Simulation summary

r²SCAN+rVV10 predicts that monoclinic AsS2 (P21) has a maximum directional lattice thermal conductivity at 300 K from the Boltzmann transport equation with r2SCAN of 2.37 W/m·K.

r2SCAN gives orthorhombic CuHgITe (Pna21) a compression modulus of 27 GPa.

When SrWO4 (I41/a) is measured, the refractive index is 1.8947 (scheelite, single crystal, at 589.3 nm, in the basal plane, minimum deviation prism). r²SCANh, of the electrons alone, at long wavelengths gives scheelite SrWO4 (I41/a) a birefringence of 0.008 and a n of 1.800.

r2SCAN gives monoclinic C4TiV5 (C2/m) (remark: the magnetic order is undecided) a magnetic moment of 0.0 Bohr magnetons per atom.

r2SCAN predicts that cubic Be4O7Te (F-43m) has an a-axis lattice thermal conductivity at 300 K (r2SCAN, phonon BTE) of 68.00 W/m·K, a phonon thermal conductivity along b at 300 K from r²SCAN Boltzmann transport calculations of 68.00 W/m·K, a κ_L,c(300 K) from DFT (r2SCAN) + phonon BTE of 68.00 W/m·K, a mean free path above which phonons carry half of the heat at 300 K (Boltzmann transport, r²SCAN) of 151.3 nm, an isotopically pure average lattice thermal conductivity at 300 K (r2SCAN, BTE) of 71.79 W/m·K and a Γ_4ph/Γ_total of heat-carrying phonons at 300 K (r2SCAN, BTE) of 3.7 %.

r2SCAN predicts that tetragonal AlPd5Se2 (I4/mmm) has an electrical resistivity at 300 K of 69 μΩ-cm.

In the lab, AgGaS2 (I-42d) shows a thermal conductivity of 1.4 W/(m K) (along c, 300 K). PBEsol predicts that chalcopyrite AgGaS2 (I-42d) (temperature: 300) has a PBEsol phonon thermal conductivity in the c direction at 300 K from the Boltzmann transport equation of 1.26 W/m·K.

r2SCAN gives Ni3InGa2 (P6/mmm) a ΔE_f of -0.3 eV atom⁻¹.

r²SCAN+rVV10 predicts that Na3SbO4 (P2/c) has an a-axis lattice thermal conductivity at 300 K (r2SCAN, phonon BTE) of 3.99 W/m·K, a phonon thermal conductivity along b at 300 K from r²SCAN Boltzmann transport calculations of 3.05 W/m·K, a κ_L,c(300 K) from DFT (r2SCAN) + phonon BTE of 4.73 W/m·K, a mean free path above which phonons carry half of the heat at 300 K (Boltzmann transport, r²SCAN) of 22.9 nm, an isotopically pure average lattice thermal conductivity at 300 K (r2SCAN, BTE) of 3.92 W/m·K and a Γ_4ph/Γ_total of heat-carrying phonons at 300 K (r2SCAN, BTE) of 16.0 %.

In experiments on LaRhO3 (Pnma), the band gap is 1.6 eV (perovskite, approximate value) and the density is 7.866 g/cm³ (perovskite, from unit-cell volume). r²SCANh gives perovskite lanthanum rhodate a theoretical smallest direct gap of 1.73 eV, a theoretical density of 7.75 g/cm^3 and an E_compound − E_competing phases of -104 meV per atom.

r²SCAN, intrinsic part, bands filled at 300 K predicts that Ni3S2 (R32) has a r2SCAN spin Hall conductivity with spin polarization parallel to the spin current of 37 ħ/e S/cm and a spin Hall conductivity (r2SCAN) of 48 ħ/e S/cm.

r2SCAN predicts that Cu6MnTaS8 (F-43m) has a mean free path above which phonons carry half of the heat at 300 K (Boltzmann transport, r²SCAN) of 82.6 nm and a Γ_4ph/Γ_total of heat-carrying phonons at 300 K (r2SCAN, BTE) of 17.3 %.

r2SCAN predicts that a (021)-oriented surface of monoclinic La6N5 (C2/m) has a γ_surf of 0.8 J m⁻².

HSE06 predicts that tetragonal GeIn2Te (I-42d) has a theoretical band-gap energy of 0.4 eV.

optB86b-vdW predicts that trigonal HfNbTe4 (P-3m1) has a theoretical density of 7.77 g/cm^3, an E_compound − E_competing phases of 41 meV per atom and an electronic density of states at the Fermi level N(E_F) of 0.64 per eV per atom.

r²SCAN+U predicts that triclinic MgO12V5 (P1) has a shear modulus of 36 GPa and a Young's modulus E of 92 GPa.